{"compound": "GeIn₆N₈Zn", "space_group": "P3m1", "system": "under +1.12% shear between [11̄00] and [0001]", "method": "GGA-PBE", "average nearest-neighbor distance [angstrom]": 2.039, "minimum first-shell distance around Zn [angstrom]": 2.032, "maximum distance from Zn to its first-shell neighbors [angstrom]": 2.063}
{"compound": "Rb2ClBr", "space_group": "P4/mmm", "system": "+3% biaxial strain in the (001) plane", "method": "PET-OMAD-S (machine-learned potential)", "strain energy per atom [meV/atom]": 7.363, "mean in-plane stress (negative in compression) [GPa]": 1.184}
{"compound": "L12 MnPt₃", "system": "P = 12 GPa", "method": "r²SCAN", "density of states N(E) averaged over approximately EF ± 0.2 eV [states/eV per atom]": 0.662, "mean Fermi speed [10⁵ m/s]": 5.004, "spin polarisation near the Fermi level [%]": 23.68, "highest spin moment of any atom [μB]": 3.985, "experiment": "MnPt3 (Pm-3m) at ambient pressure: ordered moment = 3.6 μB (for Mn, 77 K, neutron diffraction with magnetization)"}
{"compound": "ordered Sn₀.₂₅Si₀.₇₅", "space_group": "Fmm2", "system": "+1.5% (010) biaxial strain", "method": "SevenNet-l3i5 (machine-learned potential)", "wavenumber of the lowest-lying optical phonon at the Brillouin zone centre (negative if imaginary) [cm^-1]": 135.1}
{"compound": "GaO₄P", "space_group": "I4̄", "method": "HSE", "calculated E_gap [eV]": 6.55, "experiment": "GaO4P (P3121): band gap = 7.1 eV"}
{"compound": "CrMoO₄", "space_group": "Cmmm", "method": "SCAN", "remark": "doubtful: the cell's symmetry or starting geometry may have kept it from a lower structure", "density of states N(E) averaged over approximately EF ± 0.4 eV [states/eV per atom]": 0.140, "highest spin moment of any atom [μB]": 2.707}
{"compound": "ordered Ta₀.₅Nb₀.₅WC₂", "space_group": "P2/m", "system": "+1% (100) biaxial strain", "method": "GGA-PBEsol", "density of states N(E) averaged over approximately EF ± 0.2 eV [states/eV per atom]": 0.413}
{"compound": "NbO₃Sr", "space_group": "Imma", "method": "r²SCAN+rVV10", "calculated E_gap [eV]": 0.00}
{"compound": "NiRuSi₂", "space_group": "P2₁", "system": "uniaxial strain ∥ [010]: -2%", "method": "r²SCAN", "maximum distance from Ni to its first-shell neighbors [angstrom]": 2.894, "average transverse strain [%]": 0.720}
{"compound": "TiTaC2", "space_group": "P4/mmm", "method": "r²SCAN", "bulk elastic modulus [GPa]": 304}
{"compound": "ordered Hf₀.₅Ti₀.₅O₂", "space_group": "Pc", "system": "uniaxial strain ∥ [100]: +1%", "method": "PBEsol0", "remark": "doubtful: it includes the strain energy of another functional's geometry", "strain energy per atom [meV/atom]": 3.823}
{"compound": "NbO₆SnSr₂", "space_group": "C2/m", "method": "SevenNet-l3i5 (machine-learned potential)", "cell volume per atom [Å³ per atom]": 13.9}
{"compound": "AlCuSe₂", "space_group": "Amm2", "system": "(001)-plane biaxial strain: +2%, cell clamped out of plane", "method": "LDA", "density of states N(E) averaged over approximately EF ± 0.2 eV [states/eV per atom]": 0.222, "mean Fermi speed [10⁵ m/s]": 8.047}
{"compound": "Hf5Zr2N7", "space_group": "C2/m", "system": "at 3 GPa", "method": "LDA", "density of states N(E) averaged over approximately EF ± 0.4 eV [states/eV per atom]": 0.304}
{"compound": "alpha-CsI₃Pb", "system": "P = 4 GPa", "method": "B3LYP", "calculated smallest direct gap [eV]": 1.765}
{"compound": "purple plague (Al₂Au)", "space_group": "Fm3̄m", "method": "r²SCAN", "density of states N(E) averaged over approximately EF ± 0.2 eV [states/eV per atom]": 0.294, "mean Fermi speed [10⁵ m/s]": 11.26, "VRH shear modulus G [GPa]": 45.53, "E_VRH [GPa]": 121.2, "C11 [GPa]": 162.0, "C12 [GPa]": 98.22}